Simulation summary

TaMoO₄ in Cmmm by DFT-PBE => calculated band gap 0.00 eV
InGaTe₂ in P6̄m2 by GW (G0W0 from PBE) (remark: doubtful: the step to a band edge, which was taken from another method's bands, may not hold here) => calculated band gap 0.78 eV
Pb₆SeTe₅ in P3̄m1, under uniaxial strain of -1% in the [112̄0] direction by DFT-r2SCAN => calculated band gap 0.90 eV
Pb3ZrTi2O9 in Pmm2, +2% biaxial strain in the (001) plane by HSEsol => calculated band gap 3.31 eV
A-type yttrium oxide in P3̄m1 by mBJ => calculated band gap 5.59 eV; vs experiment: Y2O3 (cubic, Ia-3): band gap 5.6 eV
Sc₂AlN₃ in Immm by PBE0 => calculated band gap 2.24 eV
BaMnSb₂ in I4̄m2, under 8 GPa pressure by r²SCAN+rVV10 => calculated band gap 0.00 eV
Ga₅P₄Sb in I4̄ by DFT-PBE => calculated band gap 1.38 eV
Bi (bismuth) in Fm3̄m by LAK => calculated band gap 0.00 eV; vs experiment: Bi (phase not stated): band gap 0.8 eV (monolayer, planar honeycomb bonded to SiC(0001), topologically nontrivial gap)
ZrTiO₄ (zirconium titanate) in P4̄m2, under 6 GPa pressure by DFT-PBE => calculated band gap 2.39 eV; vs experiment: ZrTiO4 (alloy, Pbcn) at ambient pressure: band gap 3.65 eV (diffuse reflectance at room temperature)
GeSiO₄ in Fmmm by r²SCANh => calculated band gap 5.28 eV
WV₃Se₄Te₄ in P3m1 by DFT-HSE06 => calculated band gap 0.00 eV
Cu₄Al₃ in C2/m, ε_biax = +1% in the (001) plane by DFT (LDA) => calculated band gap 0.00 eV; vs experiment: unstrained Cu4Al3 (monoclinic): band gap 0 eV (metallic, no gap)
TaNbO₅ in P2/m, (100)-plane biaxial strain: +1%, cell clamped out of plane by DFT-PBEsol => calculated band gap 1.75 eV
Mo2Se3Te in P3m1, +1.5% uniaxial strain along [0001] by GW (G0W0 from PBE) => calculated band gap 1.04 eV; vs experiment: Mo2Se3Te (alloy, P63/mmc): optical gap 1.42 eV (1 layer, photoluminescence peak)
GeSi₅ in P3m1 by DFT-PBE => calculated band gap 0.57 eV